With PET-OMat-S (machine-learned potential), we obtain for FeGe2 [P42/mnm] a bulk modulus of 119 GPa.

Calculations on orthorhombic LaAuS2 [No. 51] with PET-MAD-S 1.6 (machine-learned potential) yield an enthalpy of formation of -1.55 eV per atom.

With r²SCAN, we obtain for tetragonal Cs3RbTe2 [No. 115] a lattice parameter a of 6.273 Å and a unit-cell edge length c of 8.867 Å.

With rSCAN, we obtain for orthorhombic Au3InSb2 [No. 63] a DOS near E_F (about ±0.4 eV) of 0.357 states/eV per atom.

With r²SCAN+D3(BJ), we obtain for In_{Ti} in monoclinic TiSe2 [No. 12] (1 in 12) a DOS near E_F (about ±0.4 eV) of 0.200 states/eV per atom.

With r²SCAN, we obtain for tetragonal NbPd8 [No. 139] a volume per atom of 15.1 A^3/atom.

With LDA, we obtain for Hg_{Al} (site 2 of 4) in tetragonal GaAl7P8 [No. 111] (1 in 14) (remark: doubtful: it includes the strain energy of another functional's geometry) a substitution energy of 2.09 eV.

With r²SCAN+rVV10, we obtain for K_{Sr} in antiferrodistortive SrTiO3 (1 in 8) (remark: doubtful: the moment doesn't fit the electron count, so bands are partly filled on this k-mesh) a theoretical largest spacing between adjacent energy levels near the Fermi level of 2.260 eV and a theoretical ε(lowest unoccupied) − ε(highest occupied) of 0.000 eV. In the lab, undoped SrTiO3 (perovskite, I4/mcm) shows a band gap of 3.22 eV (single crystal, 8 K, photoluminescence).

Calculations on neutral Ni_{Ag} in orthorhombic Ni3AgCu4 [No. 25] (32-atom cell) with r²SCAN yield a DOS near E_F (about ±0.4 eV) of 0.800 states/eV per atom, a degree of spin polarisation around E_F of -51.42 %, a net spin magnetic moment per cell of 5.649 Bohr magnetons and a maximum spin magnetic moment on a single atom of 0.583 Bohr magnetons.

With r²SCAN, we obtain for Rh_{Co} in Hg2CuTi-type Mn2CoGa (1 in 8) a DOS near E_F (about ±0.4 eV) of 0.409 states/eV per atom, a degree of spin polarisation around E_F of 7.36 %, a net spin magnetic moment per cell of 64.04 Bohr magnetons and a maximum spin magnetic moment on a single atom of 3.731 Bohr magnetons.

With HSE06, we obtain for neutral Va_{La} (site 2 of 2) in monoclinic La6CuSe5 [No. 12] (36-atom cell, from the pure elements) (remark: doubtful: it includes the strain energy of another functional's geometry) a formation energy E_f of 2.66 eV.

With PET-OMat-S (machine-learned potential), we obtain for tetragonal Ag2CdGeTe4 [No. 82] a volume per atom of 33.3 A^3/atom.

With MACE-MPA-0 (machine-learned potential), we obtain for cubic Sc2Zr6SO [No. 225] a volume per atom of 21.0 A^3/atom.

Calculations on a neutral Zn vacancy in TaPd6Zn [P4/mmm] (32-atom cell) with GGA-PBEsol yield a DOS near E_F (about ±0.4 eV) of 0.637 states/eV per atom.

With r²SCAN+D4, we obtain for a free-standing 2D crystal of monoclinic InGaSSe [No. 8] (3 layers) (remark: doubtful) an E_vac − E_CBM of 3.94 eV.

Calculations on neutral Va_{Ga} (9-fold site) in hexagonal BaMg6Ga4 [No. 187] (33-atom cell, from the pure elements) with GGA-PBEsol yield a formation energy E_f of 1.39 eV.

Calculations on BaMg2PNO8 [P3] with rSCAN yield a volume per atom of 14.2 A^3/atom.

Calculations on TiNbMnRu [F-43m] with r²SCAN+rVV10 yield a DOS near E_F (about ±0.2 eV) of 0.295 states/eV per atom and a Fermi velocity averaged over the Fermi surface of 4.580 10⁵ m/s.

Calculations on orthorhombic HoSI [No. 59] with rVV10 yield a lattice parameter a of 4.237 Å, a unit-cell parameter b of 5.402 Å, a unit-cell edge length c of 8.829 Å, a density ρ of 5.323 g/cm3 and an avg. interlayer spacing of 8.829 Å. Measurements on it find a = 4.151 Å (single crystal, single-crystal X-ray diffraction, on the paper's own axes).

With PBEsol+DMFT, we obtain for the (010) face of orthorhombic Fe3B [No. 62] (9.8 Å film) a largest long-lived d-shell local moment in the paramagnetic state of 2.307 Bohr magnetons and a maximum equal-time d-shell moment of 2.606 Bohr magnetons.

Calculations on the (001) face of orthorhombic CaSn2Bi2 [No. 63] (9.2 Å film) with r²SCAN yield a DOS near E_F (about ±0.2 eV) of 0.431 states/eV per atom.

With DD-RSH-CAM, we obtain for neutral Zn_{Si} in monoclinic Zn2SnSi2O8 [No. 12] (26-atom cell) (remark: doubtful) a theoretical largest spacing between adjacent energy levels near the Fermi level of 2.647 eV.

Calculations on neutral Va_{Y} (6-fold site) in tetragonal Y3Si2 [No. 127] (30-atom cell) with GGA-PBEsol yield a DOS near E_F (about ±0.4 eV) of 0.778 states/eV per atom.

With GGA-PBEsol, we obtain for tetragonal TiNbCo4Al2 [No. 123] an excess enthalpy over a mechanical mixture of Fm-3m TiCo2Al and Fm-3m NbCo2Al of 4.064 meV per atom.